Simulation summary

- wurtzite GaN co-doped with Li (4.17% of cation sites) and Si (8.33% of cation sites), relaxed lattice parameters and positions (zero stress), one Ga42Si4Li2N48 SQS, no configurational averaging: DFT-LDA (remark: not checked against measurements) longitudinal sound speed along c at open circuit 8.27 km/s
- RuO3 adsorbed on Ru(0001) precovered with 5.9 N per nm², 1.02 nm² cell: rev-vdW-DF2 shortest bond from adsorbate Ru to surface Ru 2.54 Å, shortest bond from adsorbate O to surface Ru 1.96 Å, longest Ru-O bond length within the adsorbate 1.95 Å
- CaCu5-type Cu5Sr: DFT (PBEsol) lattice constant a 5.1629 Å, lattice constant c 3.9748 Å [measured: a = 5.261, c = 4.058 Å (diffraction)]
- molybdenum phosphide (P-6m2, no. 187), unsupported 0.8-nm-thick nanosheet with (0001) faces, made, thickness 5 atomic layers, two Mo-terminated surfaces, plus an ordered top-side O adlayer, areal density 5.5 at./nm²: r2SCAN meta-GGA density of states at the Fermi level (per atom of the conductor) 0.976 states/(eV atom)
- 4-formula-unit SrTiO3 perovskite supercell with 1 Zr substituted for Ti, fully optimized at 0 GPa: r2SCAN+rVV10 (remark: not checked against measurements) energy relative to 0.75 perovskite SrTiO3 + 0.25 perovskite SrZrO3 60.2 meV per formula unit
- dehydrated a-SiO2 (strained, exposed Si sites, 1.4 free OH nm⁻²), C atom (in C11H13Hf; bonded to H, 2 C and Hf; one of 10 alike) of reacted HfCp2Me2 (split into C11H13Hf (on O) and CH3 (on Si)), coverage 0.69 × 10¹⁴ cm⁻²: r2SCAN+rVV10 (remark: one small patch, and a learned potential made the glass; the surface is metastable, as it has a lower form; other products may be lower) bond length C-H 1.08 Å, shortest bond length C-C 1.41 Å, longest bond length C-C 1.42 Å, bond length C-Hf 2.52 Å, height above the adsorbate-free surface's top heavy atom 3.7 Å
- rock-salt ZnO doped with 58.3 at.% Mg (cation basis), relaxed lattice parameters and positions (zero stress), one Mg28Zn20O48 SQS, no configurational averaging: r2SCAN+rVV10 mean Bader charge of Zn 1.32 e, mean Bader charge of Mg 1.75 e, mean Bader charge of O -1.57 e
- germanium, divacancy (VGe–VGe), at the measured lattice, charge -2, spin 1, about C2h symmetry, nucleus: Ge with 4 Ge at 2.45 to 2.49 Å, 2.49 Å from the atom with the most spin, mean of 4 alike: HSE06 hybrid DFT (remark: the ground state is unsure; probably depends on the cell's size) net spin on the atom (in its Voronoi cell) 0.028 electrons, net s spin on the atom (in its PAW sphere) 0.003 electrons, net p spin on the atom (in its PAW sphere) 0.011 electrons, net d spin on the atom (in its PAW sphere) 0.001 electrons